First-principles data

Calculations on NaHf₄B₆Bi₂ in P-3m1, No. 164 with r2SCAN meta-GGA yield a mean surface energy of the equilibrium shape of 0.35 J/m², a share of the equilibrium shape on its main form of face of 84 %, a flatness of the equilibrium shape of 9.59, an elongation of the equilibrium shape of 1 and a sphericity of the equilibrium shape of 0.45. With r2SCAN meta-GGA, we obtain for HfZrTiN₃ in P3₁12, No. 151 (remark: the magnetic order is undecided) a largest atomic moment of 0.34 μB, a magnetisation of 0.00 T, a size of the spin polarisation at Fermi level of 0.00 % and a lead of parallel spins over the best other order of -3 meV per magnetic atom. With HSE06 hybrid DFT, we obtain for PbTiSiO₅ in C2/c, No. 15 a computed least direct gap of 3.31 eV, a computed band gap with spin-orbit coupling of 3.22 eV, a density of 6.08 g/cm³ and an energy above competing phases of 34 meV/atom. Calculations on Cu₆TaO₈ in I422, No. 97 with r2SCAN meta-GGA yield a density of 6.02 g/cm³, an energy above competing phases of 124 meV/atom, a cohesive energy of 4.77 eV/atom and a states at Fermi level of 0.31 per eV per atom. Calculations on Y2Sc2O4(OH)2Se in Cmmm with G0W0@r2SCAN (with r2SCAN's spin-orbit coupling added) yield a computed least direct gap by G0W0 with spin-orbit coupling of 3.70 eV and a computed excess of the least direct gap over the band gap by G0W0 with spin-orbit coupling of 0.50 eV. Calculations on PbPa₂O₆ in P-31m, No. 162 with r2SCANh yield a computed band gap of 3.79 eV. Calculations on TiFe₄Si₃ in Im-3m, No. 229 with r2SCAN meta-GGA yield a formation energy of -0.41 eV/atom. With r2SCAN0, we obtain for Sr16AuZr7O32 in P-1 an energy above competing phases of 44 meV/atom. Calculations on KNd12Co12Si12 in Cmmm with r2SCAN+rVV10 yield a mean surface energy of the equilibrium shape of 0.50 J/m², a share of the equilibrium shape on its main form of face of 77 %, a flatness of the equilibrium shape of 6.22, an elongation of the equilibrium shape of 1.03, a sphericity of the equilibrium shape of 0.55 and a formation energy of a 5 nm particle of -0.457 eV per atom. With r2SCAN+U ΔSCF, scaled to measurement, we obtain for BaSrHfSnO6 in F-43m an estimated energy of Eu²⁺'s lowest 4f-5d absorption of 3.52 eV. Calculations on TbCuS2 in P21/c with r2SCAN+rVV10 yield a volume of 18.4 Å³/atom. In experiments on TbCuS2 (P21/c), the volume is 18.56 Å³/atom (diffraction). With HSE06 hybrid DFT, we obtain for GaGe₂As in Pmn2₁, No. 31 a computed least direct gap of 0.96 eV and a computed band gap with spin-orbit coupling of 0.82 eV.